In experiments on GeO2 (P42/mnm), the volume is 9.26 Å³/atom (diffraction). GGA-PBE gives GeO2 [Pa-3] an average volume per atom of 9.0 Å³/atom.
rVV10 predicts that Sc2Ge2Se5 [P-3m1] has an average volume per atom of 24.4 Å³/atom.
rVV10 predicts that Pt4O4Se3S [P3m1, trigonal] has an average volume per atom of 15.6 Å³/atom.
SevenNet-0 (machine-learned potential) predicts that TiSiGe [P2/c, monoclinic] has an average volume per atom of 15.2 Å³/atom.
PET-OMat-S (machine-learned potential) gives BaSrFe4P3Br3 [Amm2] an average volume per atom of 22.8 Å³/atom.
PBE+D3(BJ) predicts that WCu2S2Se2 [Fmm2, orthorhombic] has an average volume per atom of 21.6 Å³/atom.
rev-vdW-DF2 gives GeSb2Te4 [R3m, rhombohedral] an average volume per atom of 31.2 Å³/atom.
PET-MAD-S 1.6 (machine-learned potential) gives AlGaB2As4 [P-42m] an average volume per atom of 18.0 Å³/atom.
RPBE predicts that K6CSe [C2/m, monoclinic] (remark: doubtful: it relaxed to a cell whose proportions differ from the given one's by over 8%) has an average volume per atom of 45.3 Å³/atom.
GGA-PBEsol predicts that Al4ZnAg2Pd [Amm2, orthorhombic] has an average volume per atom of 15.6 Å³/atom.
MACE-MPA-0 (machine-learned potential) gives Mg2SO [P4/mmm, tetragonal] an average volume per atom of 13.9 Å³/atom.
Experimentally, TaNO (P21/c) has a volume of 10.76 Å³/atom (diffraction). PET-OMat-S+D3(BJ) (machine-learned potential) predicts that beta-TaNO has an average volume per atom of 10.7 Å³/atom.
GGA-PBEsol gives YLaO3 [P2/m, monoclinic] an average volume per atom of 14.7 Å³/atom.
PBE+D3(BJ) gives WMo3SeTe7 [Pm] an average volume per atom of 23.6 Å³/atom.
Measurements on BaHCl (P4/nmm) find a volume of 23.32 Å³/atom (diffraction). PET-OMAD-S (machine-learned potential) predicts that matlockite-type BaHCl has an average volume per atom of 22.4 Å³/atom.
GGA-PBE gives Al4PAs2Sb [P-42m, tetragonal] an average volume per atom of 24.4 Å³/atom.
MACE-MPA-0+D3(BJ) (machine-learned potential) predicts that PTaO4 [Cmmm, orthorhombic] has an average volume per atom of 10.0 Å³/atom.
PBE+D3(BJ) predicts that Sn5MgO6 [Pmm2, orthorhombic] has an average volume per atom of 17.4 Å³/atom.
SevenNet-0 (machine-learned potential) gives Li4AgNa3S4 [P-43m, cubic] an average volume per atom of 19.6 Å³/atom.
GGA-PBEsol gives ZnMg3O4 [Pm-3m, cubic] an average volume per atom of 9.5 Å³/atom.
GGA-PBEsol predicts that YAl2N3 [Cmc21] has an average volume per atom of 12.4 Å³/atom.
PET-OMat-S+D3(BJ) (machine-learned potential) gives HfZr3Si2N8 [Pm] an average volume per atom of 14.3 Å³/atom.
MACE-MPA-0 (machine-learned potential) gives NbZrSr2O6 [P4/m, tetragonal] an average volume per atom of 14.0 Å³/atom.
SevenNet-l3i5 (machine-learned potential) predicts that GaSc2AlO6 [R3] has an average volume per atom of 10.5 Å³/atom.